First-principles data

Crystal, Space group, System, measured, Method, Calculated band gap [eV]
Ca2Mg4As3N, Cm, -, -, DFT (PBE), 0.56
CsGaS₂-mC16, -, "(001)-oriented surface, 11.1 Å film", -, HSE06 hybrid DFT, 3.68
Sr₃Zr₂SnO₉, #65, -, -, B3LYP, 5.82
Na₂TaNbO₆, #146, -, -, DFT (PBE), 2.60
InTe, #140, "(101)-oriented surface, 5.4 Å film", "bulk InTe (tetragonal TlSe-type, I4/mcm): band gap = 0.4 eV (77 K, scanning tunnelling spectroscopy)", WC, 0.56
ordered Cs₀.₂₅Rb₀.₇₅F, #221, -, -, HSE06@PBE, 7.24
Ge₂N₂O, -, "(110) slab, about 9 Å thick, with Sb for the outermost N", -, HSEsol, 0.88
PdPtGeSi, #6, -, -, WC, 0.00
BN, #187, -, optical gap = 6.04 eV (deep-UV cryogenic micro-photoluminescence of the exciton), r²SCAN+rVV10, 4.89
RhPd₂, #12, "(100)-oriented surface, 13.5 Å film", -, DFT (PBE), 0.00
Rb₂PtC₂, #164, "(11-20)-oriented surface, 5.5 Å film", -, HSE06@PBE, 1.22
CaCdF4, P4/mmm, "(101) surface, 6.4 Å film", -, revPBE+D3(BJ), 4.33
In2GaAlSe3S3, P1, -, -, HSE06 hybrid DFT, 0.88
NaYAsBr, #160, -, -, HSE06@PBE, 2.72
Os4Cd3Si3, C2/m, "(100) surface, 7.0 Å film", -, r2SCAN meta-GGA, 0.00
rock-salt TaC, #225, "(001)-oriented surface, 13.3 Å film", -, r2SCAN meta-GGA, 0.00